Simulation summary

BeWN2 [P6_3mc, No. 186] | r2SCAN | volume: 8.9 Å³ per atom
LiPdH2 [P4/mmm, No. 123] | r2SCAN | volume: 7.8 Å³ per atom
TiNbS3 [R-3, No. 148] | r2SCAN | volume: 18.4 Å³ per atom
Na2CS3 [C2/c, No. 15] | r2SCAN | volume: 26.5 Å³ per atom
CuAlTeSe [P222_1, No. 17] | r2SCAN+rVV10 | volume: 24.1 Å³ per atom
SnSe2 [P4_2/nmc, No. 137] | r2SCAN+rVV10 | volume: 29.3 Å³ per atom; vs experimental value: SnSe2 (P-3m1): volume 25.64 Å³/atom (diffraction)
Fe3Ge4Sb3 [Im-3m] | r2SCAN | volume: 16.6 Å³ per atom
Zn3In2VO8F [Cmc2_1, No. 36] | HSE06 | volume: 11.7 Å³ per atom
MnHg2In4Sn2 [P2/m, No. 10] | r2SCAN | volume: 25.3 Å³ per atom
ZnPtF6 [R-3, No. 148] | r2SCAN | volume: 12.3 Å³ per atom; vs experimental value: volume 12.37 Å³/atom (diffraction)
Mg3(SO4)2(OH)2 [P43212] | r2SCAN | volume: 10.6 Å³ per atom; vs experimental value: volume 10.53 Å³/atom (293 K, diffraction)
Ra5ThAu2Hg2 [P4/mmm] | PBEsol | volume: 37.6 Å³ per atom
SrGdTiVO6 [P2_1, No. 4] | r2SCAN | volume: 11.6 Å³ per atom
ZrWRe2N6 [Cmcm, No. 63] | r2SCAN | volume: 11.4 Å³ per atom
MgCd2Sb6 [F222, No. 22] | r2SCAN+rVV10 | volume: 31.2 Å³ per atom
PtAlSi [F-43m, No. 216] | r2SCAN | volume: 16.2 Å³ per atom